compound & symmetry & expt. & theory & volume [Å³ per atom] \\
\hline
Cd3SeTe2 & Imm2, #44 & - & Stillinger-Weber (force field) & 31.8 \\
Al4Sb3Bi & Pmm2 & - & PBEsol & 30.0 \\
ScInAlN3 & P3m1 & - & SevenNet-0+D3(BJ) (machine-learned potential) & 10.8 \\
In3AlP3Sb & Aem2 & - & PET-MAD-S 1.6 (machine-learned potential) & 26.3 \\
ilmenite-type MgGeO3 & R-3 & volume = 9.67 Å³/atom (diffraction) & rigid-ion Morse (force field) & 9.9 \\
orthorhombic MoGe2 & - & volume = 15.65 Å³/atom (diffraction) & MACE-MPA-0 (machine-learned potential) & 16.2 \\
In2GaAl2AsSb4 & C2, #5 & - & r²SCAN & 30.1 \\
Zn2SnGeO6 & R3, #146 & - & SevenNet-0 (machine-learned potential) & 11.1 \\
ScAgS2 & R3m & - & PET-OMAD-S (machine-learned potential) & 20.0 \\
BiSbSeTe2 & C2/m, #12 & - & PBE+D4 & 31.1 \\
Sr2HfZrS4O2 & C2/m & - & LDA & 19.2 \\
magnesium zirconium oxide (MgZrO3) & R3c, #161 & - & PBE & 11.8 \\